Within GGA-PBEsol, a TiS2(110) slab (I-42d) (9.6 Å film) (remark: doubtful: the cells may differ in a second way, such as a distortion that only some of them made, so their differences needn't come from the stated change) is found to have a specific surface energy of 0.00 J/m².

Within revPBE, a (001) film of FeCoNi (about 12 Å thick (on the ordered crystal's own axes), with Pd for the outermost Fe) is found to have a magnetization M of 1.32 μB per atom.

Within WC, W2MoSi6 (C2/m) is found to have a density of electronic states g(E) within roughly 0.2 eV on either side of the Fermi level of 0.088 states/eV per atom.

SnGeSSe (R3m) was studied in PET-MAD-S 1.6 (machine-learned potential) (remark: doubtful: it relaxed to a cell whose proportions differ from the given one's by over 8%), where its bulk elastic modulus equals 26 GPa.

Within TPSS, a 2D form of 3R-MoSSe (2 layers) (remark: doubtful) is found to have a CBM depth below vacuum of 3.78 eV.

A 2D form of In6TeS5 was studied in HSEsol (remark: doubtful), where its valence band maximum below the vacuum level equals 6.89 eV.

Within GGA-PBE, a Bi substitutional on Hf (Bi_Hf) in pyrochlore Y2Hf2O7 (Fd-3m) (1 in 8) is found to have a total spin moment per cell of 0.999 μ_B and a largest single-site spin moment (m_max) of 0.174 μ_B.

Within HSE06+D3(BJ), a 2D form of β-GaSe (P63/mmc) (1 layer) is found to have a calculated minimum direct band gap of 3.056 eV. Measurements on bulk GaSe (P63/mmc) find a smallest direct gap of 1.97 eV (powder, diffuse reflectance).

Within MACE-MPA-0 (machine-learned potential), MnFeNi (P3m1) is found to have an atomic volume of 11.1 Å^3/atom.

Within GGA-PBE, a 2D form of ordered Mo0.5W0.5S2 is found to have a CBM depth below vacuum of 4.15 eV.

Within GGA-PBEsol, Ta2N (P-31m) is found to have a density of electronic states g(E) within roughly 0.4 eV on either side of the Fermi level of 0.361 states/eV per atom.

ordered TiCl1.5I1.5 (Pm) was studied in PBE+D3(BJ), where its density of electronic states g(E) within roughly 0.4 eV on either side of the Fermi level equals 0.518 states/eV per atom and its largest single-site spin moment (m_max) equals 0.100 μ_B.